Task: estimate the PBE+D3(BJ) result for a 2D sheet of ordered GaTe₀.₅Se₀.₅ (space group P3m1) (layer count 4).
Answer: cleavage energy 0.34 J/m^2

Task: estimate the DFT-PBEsol result for the (11-20) surface of TaVN2 (space group P-6m2) (4.3 Å film).
Answer: ⟨d_NN⟩ 1.993 Å, distance between the top and bottom atomic planes of the slab 2.802 Å and shortest interatomic distance 1.920 Å

Q: What does PET-OMat-S (machine-learned potential) give for ordered Hf₀.₁₂₅Zr₀.₈₇₅C (space group C2/m)?
A: The mean atomic volume is 13.0 Å3/atom.

Task: estimate the RPBE result for WCrCa₂O₈ (space group I-4m2).
Answer: heat of formation -2.58 eV atom⁻¹

Q: What does PET-OMat-S (machine-learned potential) give for neutral antisite niobium on the aluminum sublattice in A15 AlNb₃ (32-atom supercell, Al-rich conditions)?
A: The defect formation energy is 0.64 eV.

Q: What does DFT-PBEsol give for a (11-20) slab of CaSi₂ (t ≈ 8 Å, outermost Ca atoms replaced with Mg)?
A: The density of electronic states g(E) within roughly 0.2 eV on either side of the Fermi level is 0.299 states/eV per atom.

Q: What does DFT-PBE give for a substitutional germanium impurity at the antimony site (site 2 of 2) in Ga₃AsSb₂ (space group P3m1) (with 25% germanium) (remark: doubtful)?
A: The density of electronic states g(E) within roughly 0.4 eV on either side of the Fermi level is 0.217 states/eV per atom.

Q: What does DFT-r2SCAN give for an ordered Zr₀.₅Ti₀.₅Si(010) slab (space group Pmn2₁) (t_film = 13.5 Å)?
A: The work function is 2.52 eV.

Task: estimate the DFT-PBEsol result for Pb4SnSeS4 (space group Imm2) (remark: doubtful: it includes the strain energy of another functional's geometry).
Answer: heat of formation -0.51 eV atom⁻¹

Q: What does DFT-PBEsol give for IrNb₃ (space group Pm-3n)?
A: The unit-cell parameter a is 5.111 Å, the density ρ is 11.71 g/cm^3, the ⟨d_NN⟩ is 2.631 Å and the average bond length from Ir to its 12 closest atoms is 2.857 Å.
Experiment gives it a = 5.131 Å (diffraction) and a density of 11.52 g/cm³.

Q: What does DFT-PBE give for GeO₂ (space group P6₃/mmc)?
A: The heat of formation is -1.42 eV atom⁻¹.
In experiments on GeO2 (phase not stated), the formation enthalpy is -551 kJ/mol (298 K).

Task: estimate the DFT (LDA) result for a neutral vacant indium site (4-fold site) in GaIn₂S₄ (space group P3m1) (periodic cell with 28 atoms) (remark: doubtful).
Answer: density of electronic states g(E) within roughly 0.4 eV on either side of the Fermi level 0.118 states/eV per atom

Q: What does DFT-PBE give for a Ga₂InN₃(010) slab (space group Cm) (t_film = 10.0 Å)?
A: The γ_surf is 1.40 J/m^2.

Q: What does DFT-r2SCAN give for ordered Sc₀.₅In₀.₅N (space group R-3m) (remark: doubtful: it includes the strain energy of another functional's geometry)?
A: The heat of formation is -1.05 eV atom⁻¹.

Task: estimate the DFT-PBEsol result for ordered Ba₀.₅Sr₀.₅Zr₀.₅Ti₀.₅O₃ (space group F-43m) (remark: doubtful: the cell and its end members may not have kept one structure).
Answer: excess enthalpy over a mechanical mixture of Fm-3m Ba₂ZrTiO₆ and Fm-3m Sr₂ZrTiO₆ 4.475 meV atom⁻¹

Task: estimate the LDA (VWN) result for Se substituting for S in ZnGaPS (space group R3m) (1 in 7).
Answer: calculated maximum bandgap in the neighbourhood of the Fermi energy 1.578 eV and calculated energy gap between occupied and unoccupied states 1.578 eV